DFT results

With v2-sregTM, we obtain for niobium vanadium fluoride (NbVF6) in I4/mmm a calculated band gap E_g of 0.3 eV. With r²SCAN, we obtain for Cr3Co6InGa2 in Immm a total magnetic moment per atom of 0.8 Bohr magnetons per atom. With MACE-MPA-0 (machine-learned potential), we obtain for Ag2AsCuO4 in I-4 (remark: without LO-TO splitting) an ω_max(Γ) of 664 cm^-1. With PBEsol, we obtain for CHf2N2V2 in Imm2 an enthalpy of formation of -1.1 eV/atom. Calculations on AlSiTe3 in C2/m with optB86b-vdW yield an enthalpy of formation of -0.3 eV/atom. Calculations on chalcostibite copper antimony disulphide (uniaxially strained by -0.5% along [001]) with PET-OMat-S (machine-learned potential) yield a volume per atom of 21 Å³ per atom. In the lab, unstrained CuSbS2 (Pnma) shows a volume of 20.69 Å³/atom (diffraction). Calculations on intermetallic NiCu8 in I4/mmm with PBEsol (remark: without LO-TO splitting) yield an ω_max(Γ) of 241 cm^-1. With optB86b-vdW, we obtain for intermetallic Co2AgAl2 in Cm an average DOS within approximately ±0.4 eV of the Fermi level of 0.852 states/eV per atom, a spin polarisation of the electronic states near the Fermi level of -37.03 % and a maximum local spin moment of 1.033 Bohr magnetons. With PBEsol, we obtain for Ru2C in Pnnm (on the lattice of Co2C) an average DOS within approximately ±0.2 eV of the Fermi level of 0.796 states/eV per atom. With HSE06, we obtain for zinc mercury telluride (ZnHgTe2) in P3m1 an enthalpy of formation of -0.4 eV/atom. With GW (G0W0 from PBEsol), we obtain for lanthanum monosilicate (La2SiO5) in I41/amd a calculated direct gap E_g,dir of 4.027 eV. Calculations on Mg2ZrO4 in C2/m with PBEsol yield an ε(0) of 15. Calculations on SrCaO2 in R-3m (-3% biaxial strain in the (11-20) plane) with PBEsol yield a lowest Γ-point phonon frequency excluding acoustic modes (imaginary reported as negative) of 144.8 cm^-1, a mean κ_lat (T = 300 K) of 9.811 W/m-K, a κ_ph(300 K) perpendicular to the c axis of 9.980 W/m-K, a κ_L along the c axis at room temperature of 9.473 W/m-K and a κ_l,avg (300 K, no isotope scattering) of 9.893 W/m-K. With r2SCAN+SOC, we obtain for Al3C2Hf6N in C2/m an enthalpy of formation of -0.9 eV/atom. Calculations on AsAu3Se4 in P-43m with PBEsol yield an enthalpy of formation of 0.1 eV/atom. With WC, we obtain for intermetallic Nb3Ta2Mo2 in R-3m (lattice fixed to that of Nb3W2Mo2) an average DOS within approximately ±0.2 eV of the Fermi level of 0.887 states/eV per atom. Calculations on calcium cobalt phosphide (CaCo2P2) in I4/mmm with r²SCAN (remark: without LO-TO splitting) yield an ω_max(Γ) of 369 cm^-1. Calculations on rubidium copper gold carbide (Rb2CuAuC4) in Pmmm with HSE06 yield a calculated direct gap E_g,dir of 3.071 eV. Calculations on intermetallic Ir2PtNi in I-4m2 (ε_biax = +0.75% in the (001) plane) with r²SCAN yield a cell parameter a of 3.815 Å, a cell parameter along the c axis of 7.531 Å, a D_calc of 19.34 g/cm³, a mean distance to the closest neighbouring atom of 2.680 Å, a shortest Ni nearest-neighbour distance of 2.680 Å and a distance from Ni to its farthest first-shell neighbor of 2.698 Å. With HSEsol, we obtain for magnesium zinc oxide (Mg3ZnO4) in P3m1 a calculated band gap E_g of 3.7 eV. Calculations on LuAuGe in P63mc (+2% uniaxial strain along [1-100], other dimensions held) with PBEsol (remark: doubtful) yield an EPC constant λ of 0.155 and an electron mean free path λ (300 K) of 16.88 nm. With HSE06, we obtain for As3B4N in Pmm2 a volume per atom of 11 Å³ per atom. With LDA, we obtain for sodium molybdenum chloride (NaMoCl6) in R-3 (uniaxially strained by +1% along [0001]) an average DOS within approximately ±0.2 eV of the Fermi level of 0.724 states/eV per atom, a spin polarisation of the electronic states near the Fermi level of 92.87 %, a maximum local spin moment of 0.809 Bohr magnetons, a strain energy of 0.300 meV per atom and a uniaxial stress (+ tensile, − compressive) of 0.358 GPa. Calculations on karrooite (MgTi2O5) in Cmcm with optB88-vdW yield a calculated band gap E_g of 2.8 eV. Measurements on MgTi2O5 (Cmcm) find a band gap of 3.4 eV (pseudobrookite).